Ti2Ta3C3N2 (space group Immm)
functional: r2SCAN
average volume per atom: 11 Å^3/atom

rhombohedral MnNbS₃ (space group No. 155)
functional: r2SCAN+rVV10
ΔE_f: -1.1 eV per atom

orthorhombic CsO₃Rb₅ (space group No. 38)
functional: HSE06
computed band gap: 2.9 eV

NaYCr2N4 (space group I-4)
functional: r2SCAN+rVV10
ρ: 4.50 g/cm³
cohesion energy: 4.88 eV per atom
DOS(E_F): 0.222 per eV per atom

monoclinic BH₆LiN₂ (space group No. 5)
functional: HSE06
computed band gap: 5.2 eV

orthorhombic F₂FeO₂Sn (space group No. 31)
functional: r2SCAN+U
average volume per atom: 12 Å^3/atom

KSnAs (space group P63mc)
functional: PBE
average volume per atom: 33 Å^3/atom
observed: volume = 31.13 Å³/atom (diffraction)

Li5CuO4 (space group C2/m)
functional: HSE06
computed band gap: 2.6 eV

monoclinic Bi₂LiO₆Sb (space group No. 13)
functional: HSE06
magnetic moment per atom: 0.0 μB/atom

orthorhombic Ba₂I₂Pt (space group No. 62)
functional: r2SCAN+rVV10
ΔE_f: -1.5 eV per atom

orthorhombic BiCoF₈ (space group No. 65)
functional: r2SCAN+U
average volume per atom: 14 Å^3/atom

orthorhombic Cs₂LiS₄V (space group No. 70)
functional: PBE
average volume per atom: 32 Å^3/atom
observed: volume = 29.98 Å³/atom (diffraction)

tetragonal AlF₆RbSr (space group No. 82)
functional: HSE06
computed smallest direct band-gap energy E_g,dir: 9.14 eV
ρ: 3.75 g/cm³

trigonal Au₂GdGe₂La (space group No. 156)
functional: r2SCAN
ΔE_f: -0.9 eV per atom

cubic BNi₃Pt (space group No. 221)
functional: r2SCAN
bulk modulus B: 216 GPa

BiAl2AsO6 (space group R3)
functional: r2SCAN
ρ: 5.31 g/cm³
energy above the convex hull of competing phases: 29 meV/atom
cohesion energy: 5.24 eV per atom

tetragonal potassium tetrachlorochromate(II) (K₂CrCl₄) (space group No. 123)
functional: r2SCAN+rVV10
ΔE_f: -1.9 eV per atom
observed: K2CrCl4 (phase not stated): formation enthalpy = -303.6 kcal/mol, or -1.881 eV/atom

orthorhombic F₇MnRbZr (space group No. 63)
functional: r2SCAN
average volume per atom: 15 Å^3/atom
observed: F7MnRbZr (P21/m): volume = 15.07 Å³/atom (293 K, diffraction)

rhombohedral Ag₃BrTe (space group No. 146)
functional: r2SCAN+rVV10
average volume per atom: 25 Å^3/atom

LiPaO3 (space group R3c)
functional: r2SCAN
ρ: 7.19 g/cm³
energy above the convex hull of competing phases: 11 meV/atom
cohesion energy: 6.63 eV per atom

hexagonal As₂BiLi₃Mn₃ (space group No. 189)
functional: r2SCAN
computed band gap: 0.5 eV

tetragonal BaO₅Sr₄ (space group No. 87)
functional: HSEsol
computed band gap: 3.9 eV

monoclinic Cu₂Na₃Ni₃O₁₀ (space group No. 12)
functional: r2SCAN+U
computed smallest direct band-gap energy E_g,dir: 0.69 eV

monoclinic Au₂CsS₄Ta (space group No. 3)
functional: r2SCAN
ΔE_f: -0.8 eV per atom

FeZrF6 (space group Fm-3m)
functional: PBE
computed band gap: 0.1 eV

Zr5Si3 (space group I4/mcm)
functional: r2SCAN
ΔE_f: -0.8 eV per atom
observed: Zr5Si3 (P63/mcm): formation enthalpy = -576 kJ/mol (298 K)

monoclinic MoP₄Zr (space group No. 8)
functional: r2SCAN
shear modulus: 98 GPa
elastic modulus (E): 240 GPa

V6GeSe (space group Pm-3)
functional: PBE
magnetic moment per atom: 0.0 μB/atom

tetragonal FKO₂Tc (space group No. 141)
functional: r2SCAN+rVV10
magnetic moment per atom: 0.0 μB/atom

Rh2Pt7B (space group P-6m2)
functional: r2SCAN
ΔE_f: -0.1 eV per atom

ZrO2 (space group P-43m)
functional: HSE06
computed smallest direct band-gap energy E_g,dir: 5.86 eV
ρ: 6.19 g/cm³
energy above the convex hull of competing phases: 42 meV/atom
observed: ZrO2 (monoclinic, P21/c): smallest direct gap = 5.3 eV (electron energy loss spectroscopy); ZrO2 (phase not stated): density = 6.1 g/cm³ (ceramic, approximate value)

orthorhombic bismuth selenoiodide (BiSeI) (space group No. 62)
functional: an optimally tuned hybrid with spin-orbit coupling
computed band gap: 1.5 eV
observed: band gap = 1.31 eV (single crystal, optical measurement)